hexagonal Au3Sn (space group No. 194) by r2SCAN+rVV10 -> volume 19.0 Å^3/atom
Be4BPS4 (space group R3m) by r2SCAN -> volume 13.8 Å^3/atom
orthorhombic Cs10Mg7Zn3As10 (space group No. 21) by r2SCAN+rVV10 -> volume 29.3 Å^3/atom
trigonal Na3W7N12 (space group No. 162) by r2SCAN -> volume 10.9 Å^3/atom
Ba2N (space group Fd-3m) by r2SCAN+rVV10 -> volume 33.3 Å^3/atom [experiment: Ba2N (R-3m): volume 35.03 Å³/atom (293 K, diffraction)]
tetragonal SrPb2Cd2S3F4 (space group No. 115) by r2SCAN -> volume 20.4 Å^3/atom
Zn2Ta2NF11 (space group P4/mmm) by HSE06 -> volume 16.0 Å^3/atom
monoclinic BeIn15As15Se (space group No. 8) by HSEsol -> volume 27.1 Å^3/atom